First-principles data

MEAM (force field) predicts that Mn2Fe2Ni (space group Fmm2) has a B0 of 158 GPa. rigid-ion Morse (force field) gives BaCaO6Ti2 (space group Fm-3m, #225) a B0 of 168 GPa. GGA-PBE predicts that wurtzite AlN (space group P63mc) has a B0 of 192 GPa. In experiments on AlN (P63mc), the bulk modulus is 220 GPa (wurtzite). SevenNet-0+D3(BJ) (machine-learned potential) predicts that Ag2BaMgO8P2 (space group P-3m1, #164) has a B0 of 96 GPa. r2SCAN+SOC gives NO2SrTa (space group C2/m, #12) a B0 of 192 GPa. PET-OMAD-S+D3(BJ) (machine-learned potential) gives Li2NbBiO6 (space group R3) a B0 of 78 GPa. GGA-PBEsol predicts that stishovite (silicon dioxide) has a B0 of 289 GPa. In the lab, it shows a bulk modulus of 302 GPa (stishovite (rutile type), single crystal, isothermal, pressure derivative 2.60). optB88-vdW predicts that lithium aluminum disulfide (space group R-3m, #166) has a B0 of 64 GPa. GGA-PBE gives beta-tin elemental silicon a B0 of 108 GPa. Experiment gives Si (Fd-3m) a bulk modulus of 98.8 GPa (300 K). GGA-PBEsol predicts that MgCr2O4 (space group Fd-3m) (remark: not the ground state) has a B0 of 187 GPa. In the lab, it shows a bulk modulus of 182.5 GPa (normal spinel, literature compression study). EAM (force field) predicts that Co3Fe (space group Pm-3m, #221) has a B0 of 161 GPa. GGA-PBEsol predicts that Nb3W (space group P2/m, #10) has a B0 of 215 GPa. r²SCAN predicts that NbPbS2 (space group P63/mmc) has a B0 of 77 GPa. SevenNet-l3i5 (machine-learned potential) gives manganese(II) orthosilicate (space group Fd-3m, #227) (remark: not the ground state) a B0 of 171 GPa. When Mn2SiO4 (Pnma) is measured, the bulk modulus is 129 GPa. SevenNet-l3i5 (machine-learned potential) gives Hg2SSe3Zn2 (space group Pm, #6) a B0 of 50 GPa. MACE-MPA-0 (machine-learned potential) gives Al8Cu3Ir (space group C2, #5) a B0 of 123 GPa. PET-OMat-S (machine-learned potential) predicts that CsCl-type MgY (starting prototype: CsCl) has a B0 of 40 GPa. Measurements on MgY (Pm-3m) find a bulk modulus of 42 GPa (Voigt average from measured stiffnesses). rev-vdW-DF2 gives cobalt dichloride (space group P-3m1, #164) (constrained to the CoBr2 lattice) a B0 of 7 GPa. Experimentally, unstrained CoCl2 (R-3m) has a bulk modulus of 22.9 GPa. GGA-PBE gives TaWSe8 (space group P422) a B0 of 48 GPa. PET-OMat-S (machine-learned potential) predicts that BiCu6Ga (space group Pmm2, #25) has a B0 of 95 GPa. PET-OMat-S (machine-learned potential) gives AgCo (space group P63/mmc, #194) a B0 of 127 GPa. rigid-ion Morse (force field) gives CoMgO2 (space group Ama2, #40) a B0 of 107 GPa. GGA-PBEsol predicts that Hf3N4 (space group I-43d) has a B0 of 136 GPa. When Hf3N4 (cubic (c-Hf3N4), I-43d) is measured, the bulk modulus is 227 GPa. GGA-PBE predicts that O9Pb3Ti2Zr (space group P4mm, #99) has a B0 of 59 GPa.